Crystal	Symmetry	Method	Result	measured
iseite (Mn₂Mo₃O₈)	-	optB86b-vdW	volume 11.3 Å^3/atom	volume 11.50 Å³/atom (diffraction)
orthorhombic InVO₄	-	r2SCAN meta-GGA	a-axis length 5.745 angstrom; lattice constant b 8.523 angstrom; c lattice constant 6.645 angstrom	a = 5.765, b = 8.542, c = 6.592 Å (on the paper's own axes)
ZnSeO₃	No. 61	revPBE+D3	theoretical bandgap 4.09 eV	-
rock salt HfN	-	AM05	volume 11.4 Å^3/atom	volume 11.53 Å³/atom (diffraction)